CdZnSe2 (P3m1) by PBE+D3(BJ)+U => atomic volume 25.4 A^3/atom
WCrB8 (#12), C_B (site 2 of 4), 6.25% C by DFT (PBE) => a-axis length 7.434 Å, unit-cell parameter b 2.928 Å, c 7.419 Å, average distance from the dopant site to its 4 nearest neighbors 1.753 Å, ΔV_atom/V_atom -0.741 %
Zr3Ni3Sb4 (#220), V_Ni[0], 40-atom cell, from the pure elements by DFT (PBEsol) => ΔEf 1.30 eV
Cd3AuP6 (#2) by DFT (PBEsol) (remark: doubtful: the cell and its end members may not have kept one structure) => mixing energy relative to Au2P3 and Cd2P3 in the C2/m structure -24.78 meV per atom
SnCdSSe (R3m), sheet, 1 layer by DFT-LDA => calculated band gap 0.97 eV
Hf2VC3 (#12) by PET-OMat-S (machine-learned potential) => formation enthalpy -0.74 eV/atom
Fe3Co2Ni3 (#115) by SevenNet-l3i5 (machine-learned potential) => formation enthalpy -0.06 eV/atom
Al3PAsSb (#156), V_Sb[0], 24-atom cell by DFT (r2SCAN) => maximum site-projected spin moment 0.079 Bohr magnetons
(100)-oriented In3P2As surface (#44), 4.2 Å film by revPBE => electron affinity (EA) 3.44 eV
ordered Mg0.75Zn0.25O (#221), Cu_Mg, 1 in 12 by DFT (r2SCAN) => a-axis length 4.225 Å, average distance from the dopant site to its 6 nearest neighbors 2.131 Å, ΔV_atom/V_atom 0.154 %
(110)-oriented SrPdPtAs2 surface (#129), 8.9 Å film by DFT (PBEsol) => vacuum work function 3.98 eV
GaAlP2 (Pmn21), neutral P vacancy (next to 1 Al and 3 Ga), under +1.5% of biaxial strain in the (001) plane, 32-atom cell by DFT (r2SCAN) => total magnetic moment per cell 0.996 Bohr magnetons, maximum site-projected spin moment 0.126 Bohr magnetons
antifluorite Rb2S (Fm-3m) by B3LYP => calculated widest band gap in the vicinity of the Fermi level 3.366 eV, calculated E_LUMO − E_HOMO 3.366 eV
Ge3N4 (P31c) by DFT (PBE) => effective mass of electrons 0.27 m₀
ordered Al0.25Ga0.75P (#215) by r²SCAN+rVV10 => calculated widest band gap in the vicinity of the Fermi level 1.830 eV, calculated E_LUMO − E_HOMO 1.830 eV
ordered NbBr2.5Cl1.5 (#8) by optB86b-vdW => calculated band gap 0.78 eV
cubic SrZrO3, Ta_Zr, 1 in 8 by DFT (PBE) (remark: doubtful) => energy of substitution 2.07 eV
NiO (#225) by DFT (PBEsol) (remark: doubtful) => maximum site-projected spin moment 0.919 Bohr magnetons [expt.: ordered moment 2 μB (rock salt, for Ni)]
(11-20)-oriented TiSiC2 surface (#186), 8.1 Å film by DFT-LDA => E_vac − E_VBM 4.59 eV
WSiC2 (P3m1) by PET-OMat-S (machine-learned potential) => incompressibility 217 GPa
(110)-oriented AlSb surface, 10.9 Å film by LAK => electron affinity (EA) 3.91 eV [expt.: electron affinity 3.65 eV (single crystal, (110) face, photoelectric threshold minus gap)]
wurtzite InSb (P63mc), (11-20) surface, 7.0 Å film by DFT (PBE) => mean distance to the closest neighbouring atom 2.858 Å, distance between the top and bottom atomic planes of the slab 5.196 Å, closest atom–atom distance 2.840 Å
NiAs2, thin (001)-oriented layer, about 9 Å thick, with Pd for the outermost Ni by rev-vdW-DF2 => DOS near EF (about ±0.2 eV) 0.501 states/eV per atom
Co3Sn2S2 (R-3m), neutral Co-on-Sn antisite (6-fold site), 28-atom cell, from the pure elements by PET-OMat-S (machine-learned potential) => ΔEf 2.32 eV
TaAs (I41md), (110) surface, 4.9 Å film by MACE-MPA-0+D3(BJ) (machine-learned potential) => surface energy 2.05 J m⁻²
AgP2VSe6 (#5), two-dimensional (2D) nanosheet, 1 layer by r²SCAN+D3(BJ) (remark: doubtful: the cells may differ in a second way, such as a distortion that only some of them made, so their differences needn't come from the stated change) => E_vac − E_VBM 5.64 eV
ordered Ge1.5Si1.5N4 (#166), Ge_Si[0] (4-fold site), 28-atom cell by DFT (r2SCAN) => average outward movement of the atoms coordinating the defect site 0.068 Å, maximum host-atom displacement 0.079 Å
wurtzite CdSe (P63mc), (10-10) surface, 7.6 Å film by MS2 => E_vac − E_VBM 5.84 eV [expt.: CdSe (P63mc): ionisation energy 6.62 eV (photoemission)]
TaW, thin (100)-oriented layer, about 11 Å thick, with Nb for the outermost W by rev-vdW-DF2 => vacuum work function 4.05 eV
In6PN5 (P31m), (10-10) surface, 16.4 Å film by DFT-LDA (remark: doubtful: it includes the strain energy of another functional's geometry) => surface energy 1.43 J m⁻²
(110)-oriented MgAgAs-type TiPtGe surface, 10.4 Å film by DFT (PBE) (remark: doubtful: the gap is so narrow that the bands may be crossed or inverted) => calculated band gap 0.13 eV
Ag, thin (0001)-oriented layer, about 12 Å thick, with Al for the outermost Ag by DFT (PBE) => calculated band gap 0.00 eV